First-principles data

Calculations on the (001) facet of Au<sub>3</sub>Cu<sub>2</sub> in C2/m, No. 12 (8.9 Å thick film) with EAM (force field) yield a surface energy of 1.71 J/m². As measured, Cu0.4Au0.6 (alloy) has a mean surface energy of 0.91 J/m² (1123 K).

Calculations on Hf<sub>4</sub>CuGa in P4/mcc, No. 124 with optB88-vdW yield a computed band gap of 0.00 eV.

With r2SCAN meta-GGA, we obtain for a neutral As-site vacancy (VAs) (site 1 of 2) in Sc<sub>4</sub>As<sub>3</sub>Se in Cmmm, No. 65 (32-atom host supercell) a mean outward shift of the defect site's first shell of neighbours of 0.056 Å and a largest shift of a host atom of 0.060 Å.

With DFT (PBEsol), we obtain for neutral Nb on the Ir site (NbIr) in NbIrNi<sub>4</sub> in F-43m, No. 216 (relative to the pure elements, supercell of 24 atoms) a formation energy of -0.09 eV.

With r2SCAN+SOC, we obtain for the (101) surface of KRh2As2 in I4/mmm (11.4 Å film) a density of states within about 0.2 eV of the Fermi level of 0.438 states/eV per atom.

With HSE06 hybrid DFT, we obtain for Ac<sub>4</sub>Cu<sub>4</sub>O<sub>4</sub>SeS<sub>3</sub> in I4mm, No. 107 a volume of 18.6 Å³ per atom.

Calculations on a neutral P-site vacancy (VP) (site 2 of 6) in In<sub>3</sub>GaAl<sub>2</sub>P<sub>6</sub> in Pm, No. 6 (24-atom host supercell) with HSE06 hybrid DFT (remark: doubtful: a missing or small moment may come from starting with too little spin, or none) yield a computed widest gap near the Fermi level of 0.993 eV, a computed gap between filled and empty levels of 0.000 eV, a net spin moment of the cell of 0.000 μB and a largest spin moment on one atom of 0.000 μB.

Calculations on a neutral vacancy (VC) (site 3 of 4) in M-carbon (C) (32-atom host supercell) with DFT (PBEsol) yield a net spin moment of the cell of 2 μB and a largest spin moment on one atom of 0.256 μB.

Calculations on a neutral K-site vacancy (VK) in KTaO<sub>3</sub> in R-3, No. 148 (40-atom host supercell) with DFT (PBEsol) yield a computed widest gap near the Fermi level of 4.519 eV and a computed gap between filled and empty levels of 0.000 eV. In experiments on undoped KTaO3 (Pm-3m), the band gap is 3.5 eV (powder, diffuse reflectance).

With r2SCAN meta-GGA, we obtain for a neutral Ba-site vacancy (VBa) in ordered BaIn<sub>3.5</sub>Al<sub>0.5</sub> in P-4m2, No. 115 (30-atom host supercell) a mean outward shift of the defect site's first shell of neighbours of -0.032 Å and a largest shift of a host atom of 0.331 Å.

With r2SCAN meta-GGA, we obtain for a neutral Ni vacancy (site 3 of 5) in FeNi14Si in P4/mmm (32-atom cell) a mean outward shift of the defect site's first shell of neighbours of -0.018 Å and a largest shift of a host atom of 0.028 Å.

Calculations on ordered Sr<sub>0.2</sub>Ca<sub>0.8</sub>O in C2/m, No. 12 with r2SCAN+D3(BJ)-ATM yield a hole mass (harmonic mean over directions) of 0.885 m_e.

Calculations on B replacing Zn (site 2 of 3) in ordered Cd$_{0.5}$Zn$_{0.5}$S$_{0.5}$Se$_{0.5}$ in Pmm2, orthorhombic (1 in 6) with PET-OMat-S (machine-learned potential) yield a substitution energy of 2.84 eV.

Calculations on the (100) facet of ordered PbSe<sub>0.5</sub>Te<sub>0.5</sub> in I4<sub>1</sub>/amd, No. 141 (6.3 Å thick film) with DFT (PBEsol) yield a surface energy of 0.16 J/m².

Calculations on Pt2TeSCl4 in P1 with r2SCAN+rVV10 yield a density of 6.032 g/cm³, a mean distance to the nearest neighbour of 2.305 Å, a lattice constant a of 3.995 Å, a lattice constant b of 6.677 Å, a mean distance from Te to its 4 nearest neighbours of 2.619 Å and a mean distance from S to its 4 nearest neighbours of 2.448 Å.

With DFT (PBEsol), we obtain for V<sub>2</sub>W in P-3m1, No. 164 a bulk modulus of 238 GPa.

With MVS, we obtain for neutral interstitial H (H<sub>i</sub>) in ordered In<sub>0.75</sub>Al<sub>0.25</sub>P in R-3m, No. 166 (32-atom host supercell) a density of states within about 0.4 eV of the Fermi level of 0.225 states/eV per atom.

With r2SCAN meta-GGA, we obtain for ZrGeO<sub>4</sub> in I4<sub>1</sub>/amd, No. 141 a computed band gap of 5.12 eV.

With HSE06 hybrid DFT, we obtain for a neutral Cl-site vacancy (VCl) in Fr<sub>2</sub>HCl in R-3m, No. 166 (relative to the pure elements, supercell of 28 atoms) (remark: doubtful: it includes the strain energy of another functional's geometry) a formation energy of 4.40 eV.

With r2SCAN+rVV10, we obtain for the (001) facet of ScTiNi in Pnma, No. 62 (14.7 Å thick film) a work function of 3.03 eV.

With r2SCAN meta-GGA, we obtain for Hf substituting for Nb in MgNb2Ir2 in P4/mbm (1 in 12) a substitution energy of -0.70 eV.

Calculations on V<sub>5</sub>Ru<sub>2</sub> in C2/m, No. 12 with rVV10 (remark: doubtful: it includes the strain energy of another functional's geometry) yield a formation energy of -0.28 eV per atom.

With r2SCAN meta-GGA, we obtain for a neutral Hf-site vacancy (VHf) in Hf<sub>2</sub>Pt<sub>9</sub>Bi in P4/mmm, No. 123 (24-atom host supercell) a density of states within about 0.4 eV of the Fermi level of 0.516 states/eV per atom.

With DFT (PBEsol), we obtain for the (100) facet of BeHg<sub>3</sub>S<sub>4</sub> in I-42m, No. 121 (5.6 Å thick film) a surface energy of 0.65 J/m².